Computed values

| crystal | symmetry | system | experiment | theory | remark | result |
|---|---|---|---|---|---|---|
| FeSi-type RuSi | - | Pt_Ru defect, 1 in 16 | undoped RuSi (P213): band gap = 0.26 eV (electrical transport) | B3PW91 | doubtful: a hybrid seldom loses a moment, so this one has probably kept a false state from its start | calculated largest gap near EF 0.246 eV; calculated gap between the highest occupied and lowest unoccupied levels 0.000 eV; total magnetization of the cell 0.000 μ_B; maximum spin magnetic moment on a single atom 0.000 μ_B |
| Bi2 S3 | P-1 | Ti_Bi defect (site 2 of 3), 1 in 12 | undoped Bi2 S3 (orthorhombic, Pnma): band gap = 1.3 eV | RS-DDH | doubtful | calculated largest gap near EF 0.814 eV |
| Ni2SiO4 spinel | - | Ga_Ni defect, 1 in 16 | - | DFT (r2SCAN) | - | calculated largest gap near EF 2.341 eV; calculated gap between the highest occupied and lowest unoccupied levels 0.000 eV |
| Hf3ZrS2Se6 | P3m1 | N substituting for S (site 1 of 2), 1 in 8 | - | HSE06+D3(BJ) | - | calculated largest gap near EF 0.824 eV; calculated gap between the highest occupied and lowest unoccupied levels 0.000 eV |
| K2 O3 Pb2 | I213 | Ga_Pb defect, 1 in 8 | - | DFT (r2SCAN) | - | calculated largest gap near EF 0.682 eV; calculated gap between the highest occupied and lowest unoccupied levels 0.000 eV |
| 1T-TiS2 | - | - | band gap = 0.3 eV (give or take 0.1, an indirect gap, at an unstated temperature, by angle-resolved photoemission, on a nearly stoichiometric sample) | hybrid DFT (HSE06) | - | calculated largest gap near EF 0.606 eV; calculated gap between the highest occupied and lowest unoccupied levels 0.606 eV |
| Cd1 O1 | P63mc | neutral V_O defect (site 2 of 2), 32-atom cell | undoped Cd1 O1 (Fm-3m): band gap = 0.8 eV | LC-ωPBE | - | calculated largest gap near EF 5.220 eV; calculated gap between the highest occupied and lowest unoccupied levels 5.220 eV |
| La1 O6 Sc2 Y1 | Pmn21 | neutral Sc_Y defect, 40-atom cell | - | r²SCAN+D3(BJ) | - | calculated largest gap near EF 4.737 eV; calculated gap between the highest occupied and lowest unoccupied levels 4.737 eV |
| Cr1 Cu1 O2 | Cmcm | neutral V_Cr defect, 32-atom cell | undoped Cr1 Cu1 O2 (R-3m): band gap = 3.2 eV | hybrid DFT (HSE06) | - | calculated largest gap near EF 1.139 eV; calculated gap between the highest occupied and lowest unoccupied levels 0.911 eV; total magnetization of the cell 2 μ_B; maximum spin magnetic moment on a single atom 2.580 μ_B |
| Ge2 N2 O1 | Cm | - | - | hybrid DFT (HSE06) | - | calculated largest gap near EF 4.434 eV; calculated gap between the highest occupied and lowest unoccupied levels 4.434 eV |
| Ag1 In1 Te2 | P-4m2 | - | Ag1 In1 Te2 (I-42d): band gap = 0.96 eV | N12-SX | - | calculated largest gap near EF 0.669 eV; calculated gap between the highest occupied and lowest unoccupied levels 0.669 eV |
| wurtzite MgSe | - | Te_Se defect, 1 in 18 | undoped MgSe (zincblende, F-43m): band gap = 4.0 eV | rVV10 | - | calculated largest gap near EF 2.379 eV; calculated gap between the highest occupied and lowest unoccupied levels 2.379 eV |
| ordered Mg0.25Cd0.75Se0.5Te0.5 | Cmm2 | Bi_Te defect, 1 in 8 | - | SCAN+rVV10 | doubtful: the moment doesn't fit the electron count, so bands are partly filled on this k-mesh | calculated largest gap near EF 0.458 eV; calculated gap between the highest occupied and lowest unoccupied levels 0.000 eV |
| α-As2Te3 | - | - | band gap = 1.0 eV (298 K) | DFT (LDA) | - | calculated largest gap near EF 0.389 eV; calculated gap between the highest occupied and lowest unoccupied levels 0.389 eV |
| In3Ga2Al3As8 | Cm | B substituting for Al (site 1 of 3), 1 in 9 | - | r²SCAN+D3(BJ) | - | calculated largest gap near EF 0.998 eV; calculated gap between the highest occupied and lowest unoccupied levels 0.998 eV |
| NaTlS3 | Cm | neutral Na vacancy, 30-atom cell | - | hybrid DFT (HSE06) | - | calculated largest gap near EF 1.689 eV; calculated gap between the highest occupied and lowest unoccupied levels 0.000 eV |